DFT results

* Sc3SiS2 in Immm: r²SCAN magnetization M 0.00 μB per atom
* intermetallic NdPdBi2 in P4/nmm, (112) slab: r²SCAN+rVV10 surface formation energy 0.94 J/m^2
* double perovskite Gd2ZnTiO6: HSE06 calculated Eg^dir 4.81 eV, calculated E_gap with SO coupling 4.80 eV; vs experimental value: band gap = 3.8 eV (powder, diffuse reflectance)
* MnFe3Si4 (manganese iron silicide) in R3: r²SCAN mean atomic volume 11.1 A^3/atom
* intermetallic SmCuAl in P-62m: r²SCAN mean atomic volume 19.8 A^3/atom
* Mn2CoSn in Imm2: r²SCAN mean atomic volume 15.1 A^3/atom
* Sc3Pd7Si4 (scandium palladium silicide) in C2/m, gap: HSE06, wavelength: 193, period: 100, width: 30, height: 150: Meep, on r²SCAN WGP extinction ratio at 193 nm 21.3 dB, WGP transmission T (λ = 193 nm) 28 %
* Ti2ON2 in P1: DD-r²SCANH bandgap difference (lowest direct − fundamental, DD-r2SCANH) 0.00 eV